DFT results

MACE-MPA-0 (machine-learned potential) run on AgNaO [P4/nmm] finished: average volume per atom = 15 Å^3/atom [measured: AgNaO (I-4m2): volume = 17.37 Å³/atom (diffraction)]
PBE+SOC run on AgAu3Se2 [R-3m] finished: density of states within about 0.2 eV of the Fermi energy = 0.455 states/eV per atom
PET-OMAD-S (machine-learned potential) run on Si₂CGe [P3m1], (101̄0) biaxial strain, ε = -1% finished: strain energy Es = 2.353 meV per atom, direction-averaged in-plane stress σip (positive for tension) = -2.461 GPa
LAK run on TaCr5N6 [P-6m2] finished: density of states within about 0.4 eV of the Fermi energy = 0.683 states/eV per atom
PET-OMat-S (machine-learned potential) run on Cd₂Hg₂S₃Se [P3m1], (101̄0) biaxial strain, ε = -2% finished: strain energy Es = 4.862 meV per atom, direction-averaged in-plane stress σip (positive for tension) = -1.416 GPa
PBE+D3 run on AgInSTe [I2₁2₁2₁] finished: calculated band-gap energy = 0.4 eV
PBEsol run on InAl3As3Sb [Ima2], on the lattice of GaAl3As3Sb finished: calculated minimum direct band gap = 0.754 eV
PET-MAD-S 1.6 (machine-learned potential) run on pyrite-type palladium diselenide finished: average volume per atom = 20 Å^3/atom [measured: PdSe2 (Pbca): volume = 21.20 Å³/atom (diffraction)]